Calculated properties

With DFT-HSE06, we obtain for Ag1 Ba1 Sb1 Se3(010) (space group No. 11) (t_film = 12.7 Å) a computed bandgap of 1.8 eV. With RS-DDH, we obtain for Ag1 F4 Li3 Sr4 Te4 (space group No. 121) a computed bandgap of 3.7 eV. Calculations on half-Heusler ScNiSb with DFT-HSE06 yield a computed bandgap of 0.4 eV. Experiment gives it a band gap of 0.38 eV (Arrhenius fit of resistivity). Calculations on C4 Hf1 Si2 W1 (space group No. 156) with DFT-HSE06 yield a computed bandgap of 0.0 eV. With DFT-HSE06, we obtain for Rh5 Sn1(010) (space group No. 65) (t_film = 17.4 Å) a computed bandgap of 0.0 eV. Calculations on Cu2ZnGeTe4 (space group C2) with DFT-HSE06 yield a computed bandgap of 0.5 eV. With DFT-r2SCAN, we obtain for the (100) surface of PdGaAl (space group I4mm) (10.0 Å film) a computed bandgap of 0.0 eV. Calculations on Ag1 Cu3 Pd6 Sb2 (space group No. 8) with HISS yield a computed bandgap of 0.0 eV.